{"compound": "BaHgO2", "space_group": "No. 166", "method": "WC", "theoretical band gap [eV]": 2.5}
{"compound": "strontium titanate", "space_group": "No. 38", "system": "[001] axis strained by +3%, remaining dimensions unchanged", "measured": "unstrained SrTiO3 (cubic perovskite, Pm-3m): band gap 3.2 eV", "method": "B3LYP", "theoretical band gap [eV]": 4.1}
{"compound": "HZO", "space_group": "No. 115", "system": "ε_biax = +1.6% in the (110) plane, all other strains zero", "method": "PBE0@PBE", "theoretical band gap [eV]": 7.0}
{"compound": "Mg2HfSiO6", "space_group": "No. 146", "method": "HSE06@PBE", "theoretical band gap [eV]": 6.7}
{"compound": "Al2NP", "space_group": "No. 160", "system": "-0.75% equibiaxial strain in (0001)", "method": "optB86b-vdW", "theoretical band gap [eV]": 0.0}
{"compound": "GeZr2TiO8", "space_group": "No. 25", "method": "AM05", "theoretical band gap [eV]": 2.1}
{"compound": "LiI", "space_group": "P63mc", "measured": "LiI (P63mc): optical gap 6.12 eV (film, exciton spectrum)", "method": "HSE06+D3(BJ)", "theoretical band gap [eV]": 5.4}
{"compound": "HfZr6RuN8", "space_group": "P2/m", "method": "HSE06", "theoretical band gap [eV]": 0.0}
{"compound": "TiBrCl", "space_group": "No. 74", "method": "LAK", "theoretical band gap [eV]": 1.9}
{"compound": "SnSeS", "space_group": "No. 1", "measured": "SnSeS (alloy, P-3m1): band gap 1.59 eV (nanostructure, diffuse reflectance)", "method": "GW (G0W0 from PBE)", "theoretical band gap [eV]": 1.3}
{"compound": "InAl5N6", "space_group": "No. 156", "system": "+3.6% shear deformation between [0001] and [11-20]", "method": "HSE06@PBE", "theoretical band gap [eV]": 2.6}
{"compound": "Ba2SrTeO6", "space_group": "R-3", "method": "HSE06@PBE", "theoretical band gap [eV]": 5.2}
{"compound": "AgHgAsS3", "space_group": "No. 9", "system": "-3% equibiaxial strain in (001)", "measured": "unstrained AgHgAsS3 (Cc): band gap 1.9 eV (powder)", "method": "HSE06@PBE", "theoretical band gap [eV]": 2.1}
{"compound": "Ca2Pb3Sn3", "space_group": "No. 115", "system": "-1.5% equibiaxial strain in (001)", "method": "r2SCAN+rVV10", "theoretical band gap [eV]": 0.0}
{"compound": "MnP-type platinum silicide", "system": "+3% strain applied along the [001] axis", "measured": "unstrained PtSi (B31, Pnma): band gap 0 eV (a metal, no gap)", "method": "SCAN", "theoretical band gap [eV]": 0.0}
{"compound": "carbon", "space_group": "No. 227", "measured": "band gap 5.3 eV (diamond, 0 K)", "method": "PBEsol0", "theoretical band gap [eV]": 6.5}
{"compound": "scandium nitride", "space_group": "No. 225", "system": "pressure: 9 GPa", "measured": "ScN (rock salt, Fm-3m) at ambient pressure: band gap 1.2 eV (ARPES)", "method": "revPBE", "theoretical band gap [eV]": 0.0}
{"compound": "1T-LiTiSe2", "space_group": "P-3m1", "method": "PBEsol", "theoretical band gap [eV]": 0.0}
{"compound": "Co4GeSi3", "space_group": "No. 146", "system": "ε_biax = -3.6% in the (10-10) plane, all other strains zero", "method": "r²SCAN", "theoretical band gap [eV]": 0.0}
{"compound": "SnSi6Ge7", "space_group": "No. 5", "system": "ε_biax = +1% in the (100) plane, all other strains zero", "method": "mBJ", "theoretical band gap [eV]": 1.1}
{"compound": "Cs2TlScBr6", "space_group": "No. 225", "method": "PBE", "theoretical band gap [eV]": 3.0}
{"compound": "KLaZr2O6", "space_group": "No. 123", "method": "PBE", "theoretical band gap [eV]": 3.0}
{"compound": "TaMoC2", "space_group": "No. 166", "method": "PBE", "theoretical band gap [eV]": 0.0}
{"compound": "Mo2Se3Te", "space_group": "No. 156", "system": "+1.5% equibiaxial strain in (0001)", "measured": "Mo2Se3Te (alloy, P63/mmc): optical gap 1.42 eV (1 layer, photoluminescence peak)", "method": "GW (G0W0 from PBE)", "remark": "doubtful", "theoretical band gap [eV]": 0.8}